Calculated properties

Calculations on CaCu4P2 [P42/mnm, tetragonal] with r²SCAN+rVV10 yield a volume of 14.0 Å³ per atom.
With DFT-r2SCAN, we obtain for zinc metaphosphate [P1, triclinic] a magnetic moment of 0.00 Bohr magnetons per atom.
Calculations on Zr3Be5Zn [Amm2, orthorhombic] with DFT-r2SCAN yield a volume of 14.2 Å³ per atom.
Calculations on KInTe2 [I4/mcm, tetragonal] with r²SCANh yield a volume of 35.1 Å³ per atom. When it is measured, the volume is 33.53 Å³/atom (diffraction).
With DFT-r2SCAN, we obtain for La2CrReO8 [P-1, triclinic] a D_calc of 6.72 g/cm³ and a cohesion energy of 6.15 eV per atom.
Calculations on Ba4GeSiO4 [Pmn21] (temperature: 1600) with PET-MAD, by classical dynamics at 300 K yield an α_L(300 K) from MD with a universal MLIP of 20.6 ppm/°C.
With DFT-r2SCAN, we obtain for LaBS3 [Pna21, orthorhombic] an E_form of -1.56 eV per atom.
With r²SCAN+U, we obtain for Na2NiRhO6 [R3] a volume of 11.4 Å³ per atom.
Calculations on Lu4GaS8 [F-43m, cubic] with DFT-PBE yield a D_calc of 5.35 g/cm³, a signed distance to the hull of all other phases (positive above) of 141 meV atom⁻¹, a cohesion energy of 4.92 eV per atom and a density of states at the Fermi level of 0.64 per eV per atom.
With r²SCANh, we obtain for Fe2GeS4 [I-42m] an E_form of -0.47 eV per atom.
Calculations on KMnH3 [Pm-3m] with DFT-r2SCAN yield a D_calc of 2.63 g/cm³, a signed distance to the hull of all other phases (positive above) of 14 meV atom⁻¹ and a cohesion energy of 2.40 eV per atom.
Calculations on TaNbAs [Pnma, orthorhombic] with DFT-PBE yield an E_form of -0.41 eV per atom.
With DFT-r2SCAN, we obtain for AgBiCr2O8 [I-4] a magnetic moment of 0.00 Bohr magnetons per atom.
With DFT-r2SCAN, we obtain for Mg2Mn2Fe6As5 [P4, tetragonal] a D_calc of 6.30 g/cm³, a cohesion energy of 3.75 eV per atom and a density of states at the Fermi level of 0.30 per eV per atom.
With DFT-PBE, we obtain for SiONH [Ima2] an E_form of -1.45 eV per atom.
With HSEsol, we obtain for Cs2AgTaS4 [Fddd] a volume of 32.0 Å³ per atom. Experimentally, it has a volume of 32.40 Å³/atom (diffraction).
With DFT-PBE, we obtain for TlFe3Te3 [P63/m, hexagonal] a volume of 23.6 Å³ per atom. Experimentally, it has a volume of 22.84 Å³/atom (diffraction).
With DFT-HSE06, we obtain for Ac2NiTiO6 [R-3, rhombohedral] a calculated E_gap of 4.57 eV.
With DFT-r2SCAN, we obtain for Sr2Cu2CoO2S2 [I4/mmm, tetragonal] a maximum atomic magnetic moment μ_max of 2.39 μ_B, a magnetization of 0.00 T and a magnetic energy difference ΔE = E_other − E_FM (lowest-energy other order) of -208 meV per magnetic atom. As measured, Sr2Cu2CoO2S2 (I4/mmm) has an ordered moment of 3.81 μB (for Co, powder neutron diffraction).
With DFT-HSE06, we obtain for Na3AlS3 [C2] a calculated E_g (direct) of 4.07 eV.
With DFT-r2SCAN, we obtain for YNbPd2Sn2 [I-42d, tetragonal] a volume of 21.7 Å³ per atom.
Calculations on RbLiMgI4 [I-4, tetragonal] (compare: mixture) with RPBE against the same mixture yield a RPBE reaction energy for formation from the competing phases of 1 meV atom⁻¹.
Calculations on VTcCl6 [P-1, triclinic] with r²SCAN+U+rVV10 yield a signed distance to the hull of all other phases (positive above) of 49 meV atom⁻¹.
With r²SCAN+U, we obtain for AgNiCo3O8 [C2/m, monoclinic] (remark: the magnetic order is undecided) a maximum atomic magnetic moment μ_max of 1.02 μ_B, a magnetization of 0.00 T and a magnetic energy difference ΔE = E_other − E_FM (lowest-energy other order) of -12 meV per magnetic atom.
With r²SCAN+rVV10, we obtain for Ta3Sb2O10F [R3, rhombohedral] a D_calc of 6.70 g/cm³ and a cohesion energy of 6.28 eV per atom.
With DFT-r2SCAN, we obtain for SrRh6Tl4 [P-6m2, hexagonal] an E_form of 0.08 eV per atom.
Calculations on CoWCl7 [P42/mmc, tetragonal] with r²SCAN+rVV10 yield a maximal altermagnetic spin-splitting energy of 0.44 eV, an average altermagnetic spin splitting of 0.063 eV and an energy of the lowest non-altermagnetic order relative to the lowest altermagnetic order of 4.0 meV per magnetic atom.
Calculations on LiCu3HfSe4 [P-43m, cubic] with DFT-HSE06 yield a calculated E_g (direct) of 2.86 eV, a D_calc of 5.74 g/cm³ and a signed distance to the hull of all other phases (positive above) of -9 meV atom⁻¹.
Calculations on thallium hexachloroplatinate [Fm-3m, cubic] with DFT-PBE yield a D_calc of 5.30 g/cm³, a signed distance to the hull of all other phases (positive above) of -94 meV atom⁻¹ and a cohesion energy of 2.85 eV per atom. Experiment gives it a density of 5.76 g/cm³ (290 K).
With DFT-r2SCAN, we obtain for Pb2CoTaO6 [I4mm, tetragonal] a volume of 13.7 Å³ per atom.
Calculations on Ba3PbBr8 [Pm-3m, cubic] with r²SCAN+rVV10 yield a magnetic moment of 0.00 Bohr magnetons per atom.
Calculations on PdAu2Bi3 [P6322, hexagonal] with DFT-r2SCAN yield a bulk modulus B of 89 GPa.